DFT results

compound  space group  case  theory  remark  result  experiment
NH$_4$Cu(HSeO$_3$)$_2$Cl  P2$_1$2$_1$2$_1$, No. 19  -  r2SCAN+U  -  bulk modulus 32 GPa  -
MgV$_4$Se$_8$  F$\bar{4}$3m, No. 216  -  DFT-r2SCAN  -  density 5.11 g/cm³; energy above competing phases 16 meV/atom; cohesive energy 4.12 eV/atom  -
LiAgGeF6  P-31c  wavelength: 193, thickness: 2000, diameter: 50, bias: 3, gap: HSE06, bands: semilocal, hole mobility: 0.68  AMSET (on r2SCAN's bands)  with an input set by hand  mobility of electrons in the photodiode 11.1 cm²/(V s)  -
(100)-oriented RbAg$_3$Al$_2$ surface  Cmcm, No. 63  -  DFT-r2SCAN  -  surface energy 0.70 J/m²  -
CaBi$_3$O$_6$  R$\bar{3}$, No. 148  -  DFT-r2SCAN  -  least plasma energy over polarisations 1.04 eV; ratio of the second-greatest to the greatest of the three principal plasma energies 0.24; share of sunlight that a flat surface absorbs 74 %; transmittance of daylight through a film 10 nm thick 83 %; plasmonic quality −ε1/ε2 at 633 nm 0.00; reflectance at 633 nm 15 %  -
LaTi2N2  Immm  (001) surface  DFT-r2SCAN  -  work function 1.93 eV  -
LaPt$_5$  P6/mmm, No. 191  -  DFT-r2SCAN  -  volume 18.7 Å³ per atom  volume = 18.42 Å³/atom (diffraction)
SmCuIn2  I4/mmm  -  DFT-r2SCAN  4f levels left out  theoretical band gap 0.00 eV  -
NiZnAl$_4$  P4/mcc, No. 124  -  DFT-r2SCAN  -  bulk modulus 104 GPa  -
AgIn3P2Se2  P-4m2  -  DFT-r2SCAN  -  theoretical band gap 0.42 eV  -
(111)-oriented Cu$_7$Al surface  Fm$\bar{3}$m, No. 225  -  DFT-r2SCAN  -  surface energy 1.54 J/m²  -
LaIrSi$_3$  I4mm, No. 107  -  DFT-r2SCAN  -  shear modulus 73 GPa; Young's modulus 184 GPa  -
MgCdSe2  Pna21  temperature: 600, bands: hse06, carriers: electrons, doping: 19  derived from AMSET without the carriers' screening of phonons (r2SCAN's bands fitted to HSE06's, with spin-orbit coupling), and from the phonons' Boltzmann equation (r2SCAN+rVV10)  -  peak figure of merit with electrons at 600 K for the lattice scaled from 300 K 0.095  -
RbSr$_2$BiO$_5$  Immm, No. 71  -  Meep, on r2SCAN with the gap of HSE06  -  wire grid's extinction ratio at 248 nm 5.3 dB; wire grid's transmittance at 248 nm 73 %  -
Ca$_2$SiO$_4$  Imma, No. 74  -  DFT-r2SCAN  -  shear modulus 65 GPa; Young's modulus 168 GPa  Ca2SiO4 (phase not stated): Young's modulus = 140 GPa
(011)-oriented Sr(N$_3$)$_2$ surface  Fddd, No. 70  -  DFT-r2SCAN  -  ionization potential 6.49 eV  -